{"compound": "Rb2ZnCoCl6", "space_group": "P-3m1", "method": "SevenNet-l3i5 (machine-learned potential)", "single-crystal elastic constant C11 [GPa]": 25.41, "single-crystal elastic constant C12 [GPa]": 10.81, "single-crystal elastic constant C13 [GPa]": 5.58, "single-crystal elastic constant C33 [GPa]": 43.92, "single-crystal elastic constant C44 [GPa]": 0.18}
{"compound": "NbMo2N3", "space_group": "P-6m2", "system": "+1% biaxial (10-10) strain at constant perpendicular cell length", "method": "DFT-PBEsol", "theoretical VBM–CBM gap [eV]": 0.00}
{"compound": "BaAl2TiO6", "space_group": "R32", "method": "DFT-PBEsol", "V/N [Å³/atom]": 10.8}
{"compound": "cubic LaAlO3", "space_group": "Pm-3m", "method": "WC", "effective mass of electrons [mₑ]": 0.56}
{"compound": "Al2NP", "space_group": "P3m1", "method": "DFT-PBE", "bulk elastic modulus [GPa]": 108}
{"compound": "CoNi3", "space_group": "I4/mmm", "system": "under uniaxial strain of +3% in the [001] direction", "method": "EAM (force field)", "V/N [Å³/atom]": 11.1}
{"compound": "SnBiSbTe4", "system": "sheet, -3% biaxial strain in its plane", "method": "PBE0@PBE", "EA [eV]": 3.55}
{"compound": "PtPdF8", "space_group": "C2", "system": "+0.5% uniaxial strain along [100]", "method": "PET-MAD-S 1.6 (machine-learned potential)", "strain energy per atom [meV per atom]": 0.037, "uniaxial normal stress (compression negative) [GPa]": 0.188}
{"compound": "InGaTe2", "space_group": "R3m", "method": "r2SCAN+rVV10", "remark": "doubtful: it includes the strain energy of another functional's geometry", "formation energy [eV atom⁻¹]": -0.40}
{"compound": "cubic BaZrO3", "space_group": "Pm-3m", "system": "(001) biaxial strain, ε = +0.75%", "method": "rSCAN", "theoretical Eg^dir [eV]": 3.962, "measured": "unstrained BaZrO3 (cubic perovskite, Pm-3m): smallest direct gap 4.89 eV (UV-visible transmittance)"}
{"compound": "Zr3TiO8", "space_group": "I-42m", "system": "(110) biaxial strain, ε = -1%", "method": "SevenNet-l3i5 (machine-learned potential)", "strain energy per atom [meV per atom]": 0.511, "average in-plane stress (σxx + σyy)/2 (tensile > 0) [GPa]": -0.819}
{"compound": "Ti3Co2Al2", "space_group": "C2/m", "system": "+0.75% biaxial strain in the (001) plane", "method": "DFT-PBEsol", "V/N [Å³/atom]": 13.8}
{"compound": "B2NP", "space_group": "P3m1", "method": "SCAN", "directionally averaged hole effective mass (harmonic mean) [mₑ]": 0.313}
{"compound": "ZrSnO4", "space_group": "P-3m1", "system": "(0001) biaxial strain, ε = +0.75%", "method": "PBE+D3(BJ)", "strain energy per atom [meV per atom]": 1.733, "average in-plane stress (σxx + σyy)/2 (tensile > 0) [GPa]": 2.890}
{"compound": "VSi", "space_group": "Cmmm", "method": "PBE+D2", "remark": "doubtful: it includes the strain energy of another functional's geometry", "formation energy [eV atom⁻¹]": -0.33}
{"compound": "VWGe2Si2", "space_group": "Amm2", "method": "DFT (r2SCAN)", "V/N [Å³/atom]": 13.9}